DFT results

r2SCAN+U+rVV10 predicts that MnK2O4 in C2/m has a volume of 16.1 Å³/atom. Measurements on MnK2O4 (Pnma) find a volume of 16.65 Å³/atom (diffraction).
DFT (r2SCAN) gives MgRhPb in Pnma a volume of 19.1 Å³/atom.
r2SCAN+U gives VP2O6 in I-42d a volume of 14.8 Å³/atom.
DFT (r2SCAN) gives InSb in Cmcm a volume of 29.0 Å³/atom. When InSb (F-43m) is measured, the volume is 33.98 Å³/atom (diffraction).
hybrid DFT (HSE06) gives TaMnO3F in Cc a volume of 12.2 Å³/atom.
DFT (r2SCAN) gives Ru4MoLaGe3 in I4mm a volume of 16.7 Å³/atom.
DFT-PBE predicts that AlVTi2 in Fm-3m has a volume of 15.9 Å³/atom.
DFT (r2SCAN) predicts that YB3O6 in Cc has a volume of 8.1 Å³/atom.
DFT (r2SCAN) gives Os2TaB6 in Cmcm (without spin polarization) a volume of 9.3 Å³/atom.
DFT-PBE predicts that ReZrP in Pnma has a volume of 15.8 Å³/atom.
DFT (r2SCAN) gives Heusler GaMnRu2 in Fm-3m a volume of 13.2 Å³/atom.
DFT-PBE predicts that NiK2As2 in Cmcm has a volume of 28.3 Å³/atom. Experiment gives it a volume of 26.32 Å³/atom (diffraction).
DFT (r2SCAN) predicts that Pd4Y3Ge4 in Immm has a volume of 18.6 Å³/atom.
DFT (r2SCAN) predicts that ZnIr4MgKP2 in P4/mmm has a volume of 17.6 Å³/atom.
DFT-PBE predicts that OsNbSi in P-62m (without spin polarization) has a volume of 15.1 Å³/atom.
DFT (r2SCAN) predicts that PbBaAg2Se4 in I222 has a volume of 29.2 Å³/atom.
DFT-PBE gives ZnCu2SiS4 in Pmn21 a volume of 18.4 Å³/atom. In experiments on it, the volume is 18.26 Å³/atom (296 K, diffraction).
vdW-DF-cx predicts that K2HfI6 in I4/m has a volume of 40.0 Å³/atom.
r2SCAN+rVV10 gives Mn2LaGe2 in I4/mmm a volume of 19.5 Å³/atom.
DFT (r2SCAN) gives Hf3Ni2IrAl3 in P-62m a volume of 16.1 Å³/atom.
r2SCANh predicts that Tl2P2S6 in Immm has a volume of 25.7 Å³/atom. When it is measured, the volume is 24.65 Å³/atom (diffraction).
DFT (r2SCAN) predicts that Mn2RbPTe in I4mm has a volume of 26.8 Å³/atom.
DFT-PBE gives CoCl2 in Pa-3 a volume of 18.5 Å³/atom. Experiment gives CoCl2 (R-3m) a volume of 21.09 Å³/atom (diffraction).
hybrid DFT (HSE06) predicts that AlGa2CuO5 in P-6m2 has a volume of 10.2 Å³/atom.
HSEsol gives Cs2Si2Se5 in I-42m a volume of 34.8 Å³/atom.
DFT (r2SCAN) gives OsZr2B6 in Pbam (without spin polarization) a volume of 9.8 Å³/atom.
r2SCAN+rVV10 gives orthorhombic Ca2Si (without spin polarization) a volume of 27.2 Å³/atom.
r2SCAN+U+rVV10 gives MnBeF4 in Cmm2 a volume of 10.6 Å³/atom.
DFT (r2SCAN) gives Co2MnTmSi2 in Pmn21 a volume of 14.4 Å³/atom.
DFT-PBE predicts that ScNdSe3 in Pnma has a volume of 25.5 Å³/atom.
DFT (r2SCAN) gives La2O2Te in I4/mmm a volume of 22.4 Å³/atom. Experiment gives it a volume of 22.26 Å³/atom (diffraction).
r2SCAN+rVV10 gives Eu3HSCl5 in Cm a volume of 25.2 Å³/atom.